TiHf4C2N3 (R3m) / PBEsol / atomic volume: 11 Å³ per atom
InTe (P63/mmc) / HSE06@PBE / calculated Eg: 0.7 eV; vs measured: InTe (P63/mmc): band gap 2.1 eV (film, 1 layer, scanning tunnelling spectroscopy)
GaInO3 (R-3) / PW91 / hole effective mass (harmonic mean over directions): 1.806 m_e
Co3Mn (Pm-3m) / PET-OMat-S (machine-learned potential) / Hill shear modulus: 143.6 GPa / E_Hill: 299.4 GPa / C11: 221.7 GPa / C12: 52.69 GPa / C44: 204.9 GPa / isotropic Poisson ratio (VRH): 0.042
Ge3Si2C3 (P3m1) / LDA / electronic DOS in a window of about ±0.2 eV centered on the Fermi energy: 0.205 states/eV per atom
ZnSbAsO (P4/nmm), at a pressure of 6 GPa / r2SCAN / atomic volume: 16 Å³ per atom
MgHg2STe2 (Imm2), uniaxial strain ε = +2% along [100] / PBEsol / unit cell dimension a: 4.556 angstrom / cell length b: 4.472 angstrom / c: 18.00 angstrom / ρ_calc: 6.453 g/cm3 / mean nearest-neighbour distance: 2.666 angstrom / shortest Hg–neighbor distance in the first coordination shell: 2.624 angstrom
WZrO4 (P4/mmm) / PET-OMat-S (machine-learned potential) / atomic volume: 11 Å³ per atom
Bi2MnS4, 2D form, -0.5% equibiaxial in-plane strain / MACE-MPA-0 (machine-learned potential) / strain energy per atom: 0.346 meV/atom / avg. in-plane σ2D (tension > 0): -0.586 N/m
SnEuN2 (P3m1) / LAK / net magnetic moment μ: 1.7 μ_B/atom
Sn5SSe2Te2 (Imm2) / PET-MAD-S 1.6 (machine-learned potential) / lowest zone-center optical phonon frequency (negative if imaginary): -101.3 1/cm
SmMn4Sn6 (C2) / PBE (remark: 4f levels left out) / calculated band gap on the k-point mesh, which may exceed the true gap (0 if below 0.1 eV): 0.00 eV